crystal  symmetry  case  measured  functional  remark  theoretical E_g [eV]
Mg3NF3  Pm-3m  (111) biaxial strain, ε = -1.2%  -  GW (G₀W₀@PBE)  -  6.62
zinc-blende gallium arsenide  F-43m  (111) biaxial strain, ε = +3%  unstrained GaAs (sphalerite, F-43m): band gap 1.43 eV (at Γ)  GW (G₀W₀@PBE)  doubtful: the step to a band edge, which was taken from another method's bands, may not hold here  0.00
zinc-blende beryllium sulfide  F-43m  [111] axis strained uniaxially by -3%  unstrained BeS (F-43m): band gap 5.5 eV  r2SCAN0  -  4.75
Sc2AlN3  P-3m1  (10-10) biaxial strain, ε = +3%  -  PBE0  -  2.19
beta-cristobalite silica  I-42d  (001) biaxial strain, ε = +1%  unstrained SiO2 (phase not stated): band gap 9.0 eV (300 K)  HSE06@PBE  -  7.57
HfSTe  F-43m  -  -  LDA  -  0.00
antifluorite lithium selenide  -  [001] axis strained uniaxially by +1.6%  -  HSE06@PBE  -  3.74
ordered Sc0.5Ga0.5N  R-3m  -  -  WC  -  1.40
ordered Cs0.25Rb0.75Br  Pm-3m  -  -  PBEsol  -  4.12
boron nitride  P-6m2  (0001) biaxial strain, ε = +1.5%  unstrained BN (P-6m2): optical gap 6.04 eV (deep-UV cryogenic micro-photoluminescence of the exciton)  GW (G₀W₀@PBE)  -  5.83
Pt2CuAg  P4/mmm  -  -  PBEsol  -  0.00
ordered Mg0.75Zn0.25O  I4/mmm  (001) biaxial strain, ε = +2.4%  -  PBE0@PBE  -  5.12
wurtzite GaN  P63mc  at 9 GPa  GaN (wurtzite, P63mc) at ambient pressure: band gap 3.4 eV (at Γ)  r²SCAN  -  2.60
CuAu-ordered InGaSb2  P-4m2  -  Ga0.5In0.5Sb (alloy, F-43m): band gap 0.43 eV  PBEsol+D3  -  0.00
In2AlP2Sb  I-4m2  using the In2AlAs2Sb cell parameters  -  r²SCAN  -  0.47
AuGa2  Fm-3m  using the PtGa2 cell parameters  unstrained AuGa2 (CaF2 type, Fm-3m): band gap 0 eV (a metal, no gap)  RPBE  -  0.00
SnSi3  P-4m2  -0.8% uniaxial strain along [100]  -  PW91  -  0.17
LiMgAs  F-43m  at p = 10 GPa  -  HSE03  -  1.65
wurtzite Si0.5Ge0.5  -  -  Si0.5Ge0.5 (alloy, amorphous): optical gap 1.45 eV (film, hydrogenated a-Si,Ge:H, about 50 at.% Ge, glow discharge, Tauc plot)  LDA  -  0.32
calcium selenide  Fm-3m  using the PbSe cell parameters  unstrained CaSe (NaCl structure, Fm-3m): band gap 3.85 eV (2 K, indirect, X-Gamma)  r²SCAN  -  2.75
AlBPSb  P3m1  +0.8% uniaxial strain along [0001]  -  PBEsol+SOC  -  0.43
double perovskite Ba2MgWO6  Fm-3m  at 10 GPa  -  HSE06@PBE  -  4.77
PtCu3  Pm-3m  at p = 3 GPa  PtCu3 (ordered L1_2, Pm-3m) at ambient pressure: band gap 0 eV (metallic, no gap)  PBEsol  -  0.00
layered lithium cobalt oxide  R-3m  at p = 3 GPa  -  GW (G₀W₀@PBEsol)  -  1.89
TiWN2  P-6m2  using the HfWN2 cell parameters  -  r²SCAN  -  0.00
RuOsSi2  P4/mmm  -  -  PBE  -  0.00
HfSiC2  R3m  -  -  PBE0  -  2.73
ordered Cd0.5Hg0.5S  P3m1  at p = 2 GPa  -  PBE0  -  2.00
InAl2NAs2  I-4m2  (001) biaxial strain, ε = +2%  -  PBEsol  -  0.00
LuBi2O4Br  P4/mmm  on the lattice of LuBi2O4Cl  -  LDA  -  1.09
AlBAs2  P-4m2  -  -  HSE06@PBE  -  1.30
ordered In0.5Ga0.5N  P-4m2  ε_biax = +2% in the (110) plane, all other strains zero  In0.5Ga0.5N (alloy, wurtzite, P63mc): band gap 1.75 eV (film, 295 K, optical absorption)  PBE  -  0.00